compound	symmetry	method	bulk modulus B [GPa]	expt.
Tm₅As₂S₄	No. 10	DFT-r2SCAN	75	-
MgPdI₄	No. 2	DFT (LDA)	19	-
LaMnO₃	No. 62	DFT-r2SCAN	172	bulk modulus 97 GPa (XRD equation of state)
YCrO₄F	No. 12	DFT-r2SCAN	77	-
CdAlSbTe	No. 31	r2SCAN+rVV10	48	-
half-Heusler HfCoSb	-	DFT-r2SCAN	153	-
InZr₂TaO₈	No. 2	DFT-r2SCAN	225	-
Cr₄C₃N	No. 187	DFT-r2SCAN	370	-
Ga2GeAs2	Imm2	r2SCAN+rVV10	73	-
K₁₈Pr₁₆Se₃S₃₂	No. 3	r2SCAN+rVV10	42	-
Bi₃Al₅O₁₂	No. 230	DFT-r2SCAN	174	-
BaAg₂SnTe₄	No. 23	r2SCAN+rVV10	27	-
Be₂(BO₃)(OH)·H₂O	No. 1	r2SCAN+rVV10	81	-
1T-PdS2	P-3m1	DFT-r2SCAN	31	-
ZnPt3O7	P63	DFT-r2SCAN	83	-
TbZrSe₂	No. 166	DFT-r2SCAN	91	-